Computed values

ZrPtSi in F-43m, -1% biaxial strain in the (001) plane by HSE03 -> calculated minimum direct band gap 2.263 eV
ordered Cs3SeI0.5Cl0.5 in P-6m2, #187 by HSE06@PBE -> calculated minimum direct band gap 2.599 eV
ZrSnSe4 in P-3m1 by HSE06@PBE -> calculated minimum direct band gap 1.791 eV
wurtzite GaAs in P63mc, #186 by HSE06 -> calculated minimum direct band gap 1.128 eV [measured: GaAs (F-43m): band gap 1.42 eV (300 K, bulk)]
InGa2AlO6 in R3, +1% biaxial strain in the (0001) plane, other dimensions held by PBE0@PBE -> calculated minimum direct band gap 4.598 eV
AlB3N3P in Pmm2, #25 by HSE06@PBE -> calculated minimum direct band gap 2.365 eV
ordered Hf0.5Zr0.5O2 in P-4m2, #115, sheared by +3.6% between the [001] and [110] axes by r²SCAN -> calculated minimum direct band gap 4.944 eV
ZrTiO4 in P-4m2, at 10 GPa by r²SCAN0 -> calculated minimum direct band gap 5.117 eV [measured: ZrTiO4 (alloy, Pbcn) at ambient pressure: band gap 3.65 eV (diffuse reflectance at room temperature)]
ordered MgS0.5Se0.5 in P4/mmm, #123, -1.5% axial strain in the [110] direction by HSE06@PBE -> calculated minimum direct band gap 3.280 eV
HgCl2 in R-3m, #166 by GW (G0W0@PBEsol) -> calculated minimum direct band gap 3.468 eV [measured: HgCl2 (Pnma): optical gap 4.45 eV (300 K, optical absorption edge)]
ordered Ba0.5Ca0.5HfO3 in Pm, #6 by HSE06 -> calculated minimum direct band gap 5.428 eV
Na3AsS4 in P-421c, #114, +1.2% equibiaxial strain in (100) by PBE -> calculated minimum direct band gap 1.512 eV
Si3CO8 in C2, +1.5% biaxial strain in the (001) plane, other dimensions held by PBE0@PBE -> calculated minimum direct band gap 8.555 eV
BaO in P4/nmm by rev-vdW-DF2 -> calculated minimum direct band gap 3.357 eV [measured: BaO (NaCl type, Fm-3m): smallest direct gap 3.98 eV (single crystal, 2 K, direct gap at X point)]
tausonite (TiSrO3) by GW (G0W0@PBE) -> calculated minimum direct band gap 3.646 eV [measured: smallest direct gap 3.75 eV (cubic perovskite, Γ-Γ)]
InCuC2O6 in R-3, #148 by HSE06 -> calculated minimum direct band gap 2.095 eV